formula & symmetry & functional & remark & result & expt. \\
\hline
C$_2$CoLu & Amm2 & r²SCAN+D4 & - & μ$_{spin}$(Co) 0.00 Bohr magnetons & - \\
cubic perovskite potassium cobalt fluoride & - & RPBE & - & μ$_{spin}$(Co) 2.54 Bohr magnetons & ordered moment 3.3 μB (perovskite, for Co) \\
Heusler Co$_2$SnTi & - & PBE0 & - & μ$_{spin}$(Co) 1.54 Bohr magnetons; μ$_{spin}$(Ti) 0.59 Bohr magnetons & ordered moment 1.03 μB (for Co, Moment per Co) \\
CoPS$_3$ (cobalt phosphorus trisulfide) & C2/m & RPBE & it relaxed far from the starting structure & μ$_{spin}$(Co) 0.93 Bohr magnetons & ordered moment 3.4 μB (monoclinic layered van der Waals, for Co, neutron diffraction) \\
Co3Sn2S2 & R-3m & r²SCAN0 & - & μ$_{spin}$(Co) 1.40 Bohr magnetons & ordered moment 0.33 μB (rhombohedral shandite, single crystal, for Co, 10 K, SQUID hysteresis loop) \\
ilmenite-type cobalt(II) titanate & - & BEEF-vdW & - & μ$_{spin}$(Co) 2.47 Bohr magnetons & ordered moment 3.08 μB (for Co, at 1.5 K, by neutron diffraction, on a powder) \\
full-Heusler Co$_2$MnSn & - & OFR2 & - & μ$_{spin}$(Co) 1.02 Bohr magnetons; μ$_{spin}$(Mn) 3.17 Bohr magnetons & ordered moment 0.75 μB (L2_1, for Co), ordered moment 3.6 μB (L2_1, for Mn) \\
cubic tricobalt tetroxide & - & optB86b-vdW & - & μ$_{spin}$(Co) 2.10 Bohr magnetons & ordered moment 3.4 μB (spinel, for Co, neutron diffraction) \\
full-Heusler Co$_2$FeGa & - & LAK & - & μ$_{spin}$(Co) 1.60 Bohr magnetons; μ$_{spin}$(Fe) 3.12 Bohr magnetons & - \\
rutile cobalt fluoride & - & HSEsol & - & μ$_{spin}$(Co) 2.63 Bohr magnetons & ordered moment 2.57 μB (rutile, powder, for Co, neutron diffraction) \\
Al$_5$Co$_2$ & P6$_3$/mmc & r²SCAN+D4 & - & μ$_{spin}$(Co) 0.00 Bohr magnetons & - \\
CdCl2-type CoCl2 & R-3m & optB86b-vdW & - & μ$_{spin}$(Co) 2.48 Bohr magnetons & ordered moment 3.1 μB (rhombohedral, for Co, neutron diffraction) \\
cubic cobalt diselenide & - & DFT (r2SCAN) & - & μ$_{spin}$(Co) 1.11 Bohr magnetons & - \\
columbite cobalt niobate & - & PBE+U & - & μ$_{spin}$(Co) 2.58 Bohr magnetons & - \\
Co$_2$SiTi & Fm-3m & vdW-DF3-opt2 & - & μ$_{spin}$(Co) 0.99 Bohr magnetons; μ$_{spin}$(Ti) 0.01 Bohr magnetons & - \\
CoP (cobalt monophosphide) & Pnma & RPBE & - & μ$_{spin}$(Co) 0.00 Bohr magnetons & - \\
L12 CoPt$_3$ & - & LAK & - & μ$_{spin}$(Co) 2.37 Bohr magnetons; μ$_{spin}$(Pt) 0.50 Bohr magnetons & ordered moment 1.64 μB (L1_2 ordered, for Co, bulk, chemically ordered, polarized neutron scattering), ordered moment 0.26 μB (L1_2 ordered, for Pt, bulk, chemically ordered, polarized neutron scattering) \\
α-CoI2 & P-3m1 & LAK & - & μ$_{spin}$(Co) 2.56 Bohr magnetons & - \\
Co$_4$Nb$_2$O$_9$ & P-3c1 & HSEsol & - & μ$_{spin}$(Co) 2.59 Bohr magnetons & ordered moment 2.32 μB (trigonal, for Co, neutron diffraction) \\
CoTa2O6 & P42/mnm & PBE+U & - & μ$_{spin}$(Co) 2.59 Bohr magnetons & - \\
Co3Al2Si3O12 & Ia-3d & revPBE+D3 & D3 may have made this false & μ$_{spin}$(Co) 2.56 Bohr magnetons & - \\
full-Heusler Co$_2$GaTi & - & rev-vdW-DF2 & - & μ$_{spin}$(Co) 0.59 Bohr magnetons & - \\
Co$_2$Si (dicobalt silicide) & Pnma & r²SCAN+rVV10 & - & μ$_{spin}$(Co) 1.06 Bohr magnetons & - \\
linnaeite (tricobalt tetrasulfide) & - & DFT-PBE & - & μ$_{spin}$(Co) 0.28 Bohr magnetons & - \\